First-principles data

With MACE-MPA-0 (machine-learned potential), we obtain for ordered Hf0.25Zr0.25Ti0.5O2 (Imm2) a ΔEf of -3.36 eV atom⁻¹.
Calculations on ordered Hf0.5Zr0.25Ti0.25O2 (Pm) with RPBE yield a calculated widest gap in the density of states around EF of 3.070 eV and a calculated ε(lowest unoccupied) − ε(highest occupied) of 3.070 eV.
Calculations on a neutral P vacancy in cristobalite-type BPO4 (I-4) (30-atom cell) with DFT (LDA) yield a cell spin magnetic moment of 1 μB and a largest atomic spin magnetic moment of 0.191 μB.
Calculations on a nanosheet of tin(II) oxide (SnO) (Pmn21) (1 layer) with SCAN yield an ionisation energy of 5.70 eV. Experimentally, SnO (P4/nmm) has an ionisation energy of 4.65 eV (film, p-type, measured in air, photoelectron spectroscopy in air).
With PBE+D3(BJ), we obtain for NbNBr (P3m1) a lattice constant a of 3.306 angstrom, a unit-cell edge length c of 5.516 angstrom, a mass per unit volume of 5.941 g/cm^3, a mean nearest-neighbour distance of 2.275 angstrom and an average spacing between adjacent layers of 5.516 angstrom.
With DFT (PBEsol), we obtain for a neutral Sb vacancy (site 1 of 5) in Ga3In2Sb5 (R3m) (30-atom cell) an electronic DOS in a window of about ±0.4 eV centered on the Fermi energy of 0.200 states/eV per atom.
Calculations on a nanosheet of indium monobromide (InBr) (Cmcm) (3 layers) with rev-vdW-DF2 yield a conduction band minimum below the vacuum level of 3.34 eV.
Calculations on a nanosheet of PtSeTe with DFT (PBE) (remark: doubtful) yield a work function of 5.01 eV.
Calculations on a neutral Si-on-N antisite (next to 4 Hf) in Hf5SiN8 (F-43m) (28-atom cell) with hybrid DFT (HSE06) yield a calculated widest gap in the density of states around EF of 0.506 eV and a calculated ε(lowest unoccupied) − ε(highest occupied) of 0.000 eV.
Calculations on LaNi2SnSi (I4mm) with DFT (PBEsol) yield a calculated band-gap energy of 0.00 eV.
With DFT (r2SCAN), we obtain for a neutral O-site vacancy (site 2 of 2) in 4H-barium ruthenium trioxide (40-atom cell, from the pure elements) (remark: doubtful: it includes the strain energy of another functional's geometry) a defect formation energy of 4.32 eV.
Calculations on ordered In0.25Ga0.75Sb0.25P0.75 (R3m) with MACE-MPA-0 (machine-learned potential) yield a polycrystalline shear modulus in the Voigt-Reuss-Hill approximation of 33.27 GPa, a VRH Young's modulus of 85.50 GPa, a highest Γ-point phonon frequency of the simulation cell of 331.4 cm⁻¹, a ΔH_mix relative to In4SbP3 (P-43m) and Ga4SbP3 (P-43m) of 13.82 meV per atom, a ν_VRH of 0.285 and a Vickers hardness HV from an empirical formula of 5.024 GPa.
With DFT (PBE), we obtain for a Ga atom occupying a Si lattice site in ordered Ge0.5Si0.5O2 (I-4) (under +2.25% of biaxial strain in the (001) plane, 1 in 4) a lattice constant a of 5.161 angstrom, a unit-cell edge length c of 7.618 angstrom, an average distance from the impurity site to the 4 nearest atoms of 1.842 angstrom and a lattice volume change on a per-atom basis of 3.014 %.
With DFT (PBEsol), we obtain for ordered Mg0.2Cd0.2Zn0.6O (Cm) a conduction-band effective mass of 0.14 m_e.
With DFT (PBEsol), we obtain for In6As3Sb2P (P31m) a mass per unit volume of 5.539 g/cm^3, a mean nearest-neighbour distance of 2.628 angstrom, a lattice constant a of 7.568 angstrom, a unit-cell edge length c of 7.181 angstrom, a mean bond length at the Sb site for 4-fold coordination of 2.795 angstrom and a mean bond length at the P site for 4-fold coordination of 2.543 angstrom.
With DFT (PBEsol), we obtain for the (010) surface of Ge2Sb2Te5 (Cm) (6.1 Å film) a calculated minimum vertical band gap of 0.757 eV. Experimentally, bulk Ge2Sb2Te5 (alloy, P-3m1) has an optical gap of 0.57 eV (optical measurement).
Calculations on ferroelectric lithium metatantalate (R3c) with HSE03 yield a calculated band-gap energy of 4.98 eV. Measurements on it find a band gap of 4.7 eV.
With rev-vdW-DF2, we obtain for a nanosheet of Ni2SbTe2 (P63/mmc) (3 layers) a work function of 4.89 eV.
Calculations on NbSiC2 (R3m) with DFT (PBEsol) yield an electronic DOS in a window of about ±0.4 eV centered on the Fermi energy of 0.401 states/eV per atom.
Calculations on ordered Sn0.5GeSi1.5N4 (Pm) with DFT (LDA) yield a ΔH_mix relative to Sn3Si3N8 (Pm) and Ge3Si3N8 (Pm) of 36.07 meV per atom.
With DFT (PBE), we obtain for HfZr (P-6m2) an electronic DOS in a window of about ±0.4 eV centered on the Fermi energy of 0.940 states/eV per atom.
With DFT (PBE), we obtain for the (11-20) surface of ZrTiInN (P-6m2) (4.8 Å film) a work function of 3.59 eV.
Calculations on ordered NaBr0.25Cl0.75 (Pm-3m) with DFT (PBEsol) yield a polycrystalline shear modulus in the Voigt-Reuss-Hill approximation of 14.53 GPa, a VRH Young's modulus of 36.60 GPa, a ΔH_mix relative to NaCl (Fm-3m) and NaBr (Fm-3m) of 9.360 meV per atom, a ν_VRH of 0.259, a polycrystalline longitudinal elastic wave velocity vl of 4.213 km/s and an isotropic aggregate VS of 2.403 km/s.
Calculations on Li2CuO2 (Immm) with DFT (PBEsol) yield a calculated band-gap energy of 0.00 eV.